At the DFT-r2SCAN level, Ti₃CSe [Cmcm, orthorhombic] shows a bulk modulus of 154 GPa.
According to r²SCAN+rVV10, C₃H₃O₃N₇ [P1̄, triclinic] has a bulk modulus of 16 GPa.
At the r²SCAN+rVV10 level, TiSn₂ [Fddd, orthorhombic] shows a bulk modulus of 77 GPa.
According to DFT-r2SCAN, La2MgRuO6 [R-3] has a bulk modulus of 167 GPa.
According to r²SCAN+rVV10, Li₂Pb₂S₃ [C2/m, monoclinic] has a bulk modulus of 32 GPa.
According to DFT-r2SCAN, Sc4NiAg3 [P4/mmm] has a bulk modulus of 95 GPa.
At the DFT-r2SCAN level, o-CsCu₅S₃ shows a bulk modulus of 41 GPa.
According to DFT-r2SCAN, MgGa₂SiAs₄ [I4̄2m, tetragonal] has a bulk modulus of 69 GPa.
At the r²SCAN+rVV10 level, La₅In₃ [I4/mcm, tetragonal] shows a bulk modulus of 42 GPa.
According to r²SCAN+U, Cu₂CoO₄ [Fd3̄m, cubic] has a bulk modulus of 185 GPa.
At the r²SCAN+rVV10 level, Cs2Se2 [Pbam] shows a bulk modulus of 18 GPa.
According to r²SCAN+rVV10, shortite Na₂Ca₂(CO₃)₃ has a bulk modulus of 72 GPa. When Na2Ca2(CO3)3 (Amm2) is measured, the bulk modulus is 56.6 GPa (single crystal, single-crystal X-ray diffraction to 14 GPa).